With r2SCAN+rVV10 shifted to the HSE06 gap, we obtain for K2MgNp2Se6 (space group C2/m) a long-wavelength refractive index of 2.28, a high-frequency dielectric constant ε∞ of 5.18, a refractive index n (λ = 589 nm) of 2.44, a long-wavelength Δn of 0.221, a 589 nm birefringence of 0.317 and a direct absorption onset at α = 1 μm⁻¹ of 2.63 eV.
Experiment gives ZnGeAs2 (I-42d) a refractive index of 3.5 (experimental value quoted from a compilation). Calculations on chalcopyrite ZnGeAs2 (space group I-42d, tetragonal) with r2SCAN shifted to the HSE06 gap yield a long-wavelength refractive index of 3.49, a high-frequency dielectric constant ε∞ of 12.2, a refractive index n (λ = 589 nm) of 4.43, a long-wavelength Δn of 0.039, a 589 nm birefringence of 0.186 and a direct absorption onset at α = 1 μm⁻¹ of 1.16 eV.
With r2SCAN+U shifted to the HSE06 gap, we obtain for cubic ULiRb2Br6 (space group Fm-3m, cubic) a long-wavelength refractive index of 1.79, a high-frequency dielectric constant ε∞ of 3.19, a refractive index n (λ = 589 nm) of 1.84, a Vd of 13, a direct absorption onset at α = 1 μm⁻¹ of 2.91 eV and a calculated absorption onset relative to the band gap of 0.09 eV.
Calculations on Na2CaVCl6 (space group R3) with r2SCAN+U shifted to the HSE06 gap yield a long-wavelength refractive index of 1.66, a high-frequency dielectric constant ε∞ of 2.77, a refractive index n (λ = 589 nm) of 1.69, a long-wavelength Δn of 0.000, a 589 nm birefringence of 0.000 and a Vd of 46.
Calculations on Li2AcRhH8 (space group P-3m1) with r2SCAN shifted to the HSE06 gap yield a long-wavelength refractive index of 2.16, a high-frequency dielectric constant ε∞ of 4.66, a refractive index n (λ = 589 nm) of 2.25, a long-wavelength Δn of 0.054, a 589 nm birefringence of 0.056 and a Vd of 16.
With r2SCAN shifted to the HSE06 gap, we obtain for Fr2NaAlH6 (space group Fm-3m) a long-wavelength refractive index of 1.89, a high-frequency dielectric constant ε∞ of 3.58, a refractive index n (λ = 589 nm) of 1.95, a Vd of 22, a direct absorption onset at α = 1 μm⁻¹ of 4.28 eV and a calculated absorption onset relative to the band gap of 1.41 eV.
Calculations on monoclinic CaGe3Cl8 (space group Cm, monoclinic) with r2SCAN+rVV10 shifted to the HSE06 gap yield a long-wavelength refractive index of 2.02, a high-frequency dielectric constant ε∞ of 4.08, a refractive index n (λ = 589 nm) of 2.15, a long-wavelength Δn of 0.285, a 589 nm birefringence of 0.453 and a Vd of 8.4.
With r2SCAN shifted to the HSE06 gap, we obtain for rhombohedral MgBi2PbO6 (space group R3, rhombohedral) a long-wavelength refractive index of 2.29, a high-frequency dielectric constant ε∞ of 5.26, a refractive index n (λ = 589 nm) of 2.40, a long-wavelength Δn of 0.064, a 589 nm birefringence of 0.084 and a Vd of 16.
With r2SCAN+U shifted to the HSE06 gap, we obtain for cubic MnFrF3 (space group Pm-3m, cubic) a long-wavelength refractive index of 1.63, a high-frequency dielectric constant ε∞ of 2.64, a refractive index n (λ = 589 nm) of 1.64, a Vd of 72, a direct absorption onset at α = 1 μm⁻¹ of 6.96 eV and a calculated absorption onset relative to the band gap of 1.11 eV.
Calculations on monoclinic Y2K5Si4O13F (space group P21/m, monoclinic) with r2SCAN shifted to the HSE06 gap yield a long-wavelength refractive index of 1.61, a high-frequency dielectric constant ε∞ of 2.58, a refractive index n (λ = 589 nm) of 1.62, a long-wavelength Δn of 0.020, a 589 nm birefringence of 0.021 and a Vd of 65.
Calculations on BaUZrO6 (space group P-31c) with r2SCAN shifted to the HSE06 gap yield a long-wavelength refractive index of 1.93, a high-frequency dielectric constant ε∞ of 3.72, a refractive index n (λ = 589 nm) of 1.97, a long-wavelength Δn of 0.144, a 589 nm birefringence of 0.159 and a Vd of 30.
With r2SCAN+U+rVV10 shifted to the HSE06 gap, we obtain for rhombohedral CrMn3O8 (space group R-3m, rhombohedral) a long-wavelength refractive index of 2.51, a high-frequency dielectric constant ε∞ of 6.32, a refractive index n (λ = 589 nm) of 2.79, a long-wavelength Δn of 0.552, a 589 nm birefringence of 0.663 and a direct absorption onset at α = 1 μm⁻¹ of 2.33 eV.
Calculations on monoclinic C14H12CuN4O4 (space group C2/c, monoclinic) with r2SCAN+rVV10 shifted to the HSE06 gap yield a long-wavelength refractive index of 1.73, a high-frequency dielectric constant ε∞ of 2.99, a refractive index n (λ = 589 nm) of 1.76, a long-wavelength Δn of 0.178, a 589 nm birefringence of 0.200 and a Vd of 30.
Calculations on tetragonal PuBaO2N (space group P4/mmm, tetragonal) with r2SCAN shifted to the HSE06 gap yield a long-wavelength refractive index of 2.43, a high-frequency dielectric constant ε∞ of 5.91, a refractive index n (λ = 589 nm) of 2.57, a long-wavelength Δn of 0.626, a 589 nm birefringence of 0.748 and a direct absorption onset at α = 1 μm⁻¹ of 2.97 eV.
With r2SCAN+rVV10 shifted to the HSE06 gap, we obtain for monoclinic NiTeSe2 (space group P21, monoclinic) a long-wavelength refractive index of 3.84, a high-frequency dielectric constant ε∞ of 14.7, a refractive index n (λ = 589 nm) of 5.36, a long-wavelength Δn of 0.889, a 589 nm birefringence of 1.713 and a direct absorption onset at α = 1 μm⁻¹ of 1.74 eV.
Calculations on tetragonal Sn2Ca3 (space group P43212, tetragonal) with r2SCAN shifted to the HSE06 gap yield a long-wavelength refractive index of 4.58, a high-frequency dielectric constant ε∞ of 21.0, a refractive index n (λ = 589 nm) of 3.58, a long-wavelength Δn of 0.017, a 589 nm birefringence of 0.609 and a direct absorption onset at α = 1 μm⁻¹ of 0.81 eV.